How well do first-principles methods describe CaCO3 (Pnma)?

### Formation energy
| source | value | notes |
|---|---|---|
| MACE-MPA-0 (machine-learned potential) | -2.446 eV/atom | calculated |
| DFT (r2SCAN) | -2.421 eV/atom | calculated |
| DFT (PBE) | -2.295 eV/atom | calculated |
| DFT (PBEsol) | -2.348 eV/atom | calculated |
| SevenNet-l3i5 (machine-learned potential) | -2.281 eV/atom | calculated |
| measured | -1207 kJ/mol, or -2.502 eV/atom | formation enthalpy, orthorhombic |
| measured | -1207.8 kJ/mol, or -2.5036 eV/atom | formation enthalpy, aragonite, single crystal, 298 K |
| measured | -1207.1 kJ/mol, or -2.5022 eV/atom | formation enthalpy, aragonite |

### Density
| source | value | notes |
|---|---|---|
| DFT (r2SCAN) | 2.662 g/cm³ | calculated |
| DFT (PBE) | 2.575 g/cm³ | calculated |
| measured | 2.94 g/cm³ | aragonite, 298 K |
| measured | 2.9 g/cm³ | aragonite, specific gravity, rounded |
| measured | 2930 kg/m³, or 2.93 g/cm³ | orthorhombic, 298 K |
| measured | 2.947 g/cm³ | aragonite, measured specific gravity |

### Volume
| source | value | notes |
|---|---|---|
| PET-OMAD-S (machine-learned potential) | 12.3 Å³/atom | calculated |
| DFT (r2SCAN) | 12.49 Å³/atom | calculated |
| SevenNet-0+D3(BJ) (machine-learned potential) | 12.55 Å³/atom | calculated |
| MACE-MPA-0 (machine-learned potential) | 12.83 Å³/atom | calculated |
| PET-OMat-S (machine-learned potential) | 12.9 Å³/atom | calculated |
| SevenNet-l3i5 (machine-learned potential) | 12.9 Å³/atom | calculated |
| DFT (PBE) | 12.91 Å³/atom | calculated |
| PET-MAD-S 1.6 (machine-learned potential) | 12.45 Å³/atom | calculated |
| DFT (PBEsol) | 12.3 Å³/atom | calculated |
| measured | 11.35 Å³/atom | diffraction |
| measured | 11.35 Å³/atom | diffraction |